Calculated properties

Formula & Space group & System & Method & Remark & Result & expt. \\
\hline
hexagonal VNi₂Be & P6₃/mmc & (112̄3) slab, spin polarisation off & DFT (PBEsol) & - & surface energy 2.80 J/m² & - \\
monoclinic Ca₂ZnGa & P2₁/m & - & DFT (r2SCAN) & - & density 3.45 g/cm³; energy above competing phases 15 meV/atom; cohesive energy 2.51 eV/atom; states at Fermi level 0.58 per eV per atom & - \\
monoclinic Y₂AlSi & P2₁/m & - & DFT (r2SCAN) & metallic, and in good metals electrons carry most of the heat & Debye mean of the sound speeds 4.08 km/s; highest sound speed in any direction 6.74 km/s; lowest sound speed in any direction 3.27 km/s; acoustic impedance of a polycrystal 25.2 MRayl; least lattice thermal conductivity at 300 K by Cahill's model 0.82 W/(m K) & - \\
monoclinic CuHg₂Be₂InTe₆ & C2 & - & HSE06 with spin-orbit coupling & - & excess of the least direct gap over the band gap by HSE06 with spin-orbit coupling 0.00 eV; narrowing of HSE06's band gap by spin-orbit coupling 0.27 eV & - \\
trigonal KLaMg₄Zn₁₂N₁₂ & P312 & - & r²SCANh & - & calculated band gap 1.43 eV & - \\
orthorhombic In₄Se₃ & Pnnm & hydrogen in an interstitial position (Hᵢ) & the study of a defect (r²SCAN+rVV10, against HSE06's band edges) & - & defect's formation energy in mid-gap, under the growth that favours it 1.05 eV & - \\
VMo7PdAu3 & P42mc & - & DFT (r2SCAN) & - & formation energy 0.15 eV per atom & - \\
triclinic Co₅Sn₁₁Ru₃Te₁₃ & P1̄ & - & DFT (r2SCAN) & - & volume 24.6 Å³ per atom & - \\
monoclinic K₂Zn₂₁Se₂₂ & Pm & - & r²SCAN+rVV10 & - & volume 22.9 Å³ per atom & - \\
hexagonal Co₁₉Ir₅ & P6̄m2 & (0001) slab & DFT (r2SCAN) & - & adsorption energy of H by r2SCAN -0.61 eV; adsorption energy of S by r2SCAN -1.93 eV; adsorption energy of H less that of S by r2SCAN 1.33 eV & - \\
monoclinic PaSc₅C₅ & Cm & - & hybrid DFT (HSE06) & - & calculated least direct gap 0.64 eV & - \\
monoclinic CoNiSi₂ & P2₁ & (101̄) slab, spin polarisation off & DFT (r2SCAN) & - & work function 4.85 eV & - \\
tetragonal Sr₈O₇ & P4/mmm & - & r²SCAN+rVV10 & - & formation energy -2.78 eV per atom & - \\
hexagonal CeNi₃ & P6₃/mmc & - & r²SCAN+rVV10 & - & bulk modulus 142 GPa & - \\
cubic Ca₃ZnC & Pm3̄m & - & DFT (r2SCAN) & - & calculated band gap 0.00 eV & - \\
orthorhombic K₅Tl₃O & Immm & - & r²SCAN+rVV10 & - & magnetic moment 0.00 μB per atom & - \\
monoclinic Ag₂CdSiSe₂S₂ & C2 & (100) slab & DFT (r2SCAN) & - & surface energy 0.28 J/m² & - \\
trigonal Nb₃GaSi₅ & P3₁21 & (022̄1) slab & DFT (r2SCAN) & - & work function 4.34 eV & - \\
GdBi17Te17Se18S & Cm & - & r²SCAN+rVV10 & the magnetic order is undecided & largest atomic moment 6.99 μB; magnetisation 0.05 T; lead of parallel spins over the best other order 0.0 meV per magnetic atom & - \\
triclinic Al₅Si₁₈C₂₀PN₄ & P1 & (121) slab & DFT (r2SCAN) & may be polar & surface energy 3.42 J/m² & - \\
La4Ti3O12 & P-1 & - & DFT (r2SCAN) & - & formation energy -3.62 eV per atom & - \\
InAlP2 & F-43m & - & hybrid DFT (HSE06) & - & calculated band gap 1.94 eV & Al0.5In0.5P (alloy, F-43m): smallest direct gap = 2.69 eV (film, 5 K) \\
luzonite Ga₃AlAs₄ & - & hydrogen in an interstitial position (Hᵢ) & the study of a defect (r²SCAN+rVV10, against HSE06's band edges) & - & defect's formation energy in mid-gap, under the growth that favours it 2.16 eV & - \\
hexagonal ZrAgZn & P6₃/mmc & - & DFT (r2SCAN) & - & volume 17.6 Å³ per atom & - \\
Li4Zn2GaAsS8 & C2 & - & r²SCAN+rVV10 & - & volume 19.9 Å³ per atom & - \\
monoclinic MgIn₂SnN₄ & Pc & (010) slab & r²SCAN+rVV10 & - & ionization energy 5.08 eV & - \\
KZr2S3 & P-3m1 & - & DFT (r2SCAN) & - & mean surface energy of the equilibrium shape 0.46 J/m²; flatness of the equilibrium shape 1.02; elongation of the equilibrium shape 1; sphericity of the equilibrium shape 0.83; formation energy of a 5 nm particle -1.670 eV per atom & - \\
rhombohedral CaPb₂MgO₆ & R3 & neutral missing lead atom (v_Pb), Pb-rich & DFT (r2SCAN) & - & formation energy 6.27 eV & - \\
Cs4Li4Cu2Ga2Se5S3 & P1 & - & DD-RSH-CAM with spin-orbit coupling & - & calculated band gap 4.25 eV & - \\
β-Al₂Te₃ & - & - & r²SCAN+rVV10 & - & magnetic moment 0.00 μB per atom & - \\
orthorhombic TiO(CO₃) & P2₁2₁2₁ & - & DFT (r2SCAN) & - & density 2.46 g/cm³; energy above competing phases 53 meV/atom; cohesive energy 6.22 eV/atom & - \\
tetragonal Ca₂Nb₃Ge₄ & P4₁2₁2 & - & DFT (r2SCAN) & - & volume 19.2 Å³ per atom & - \\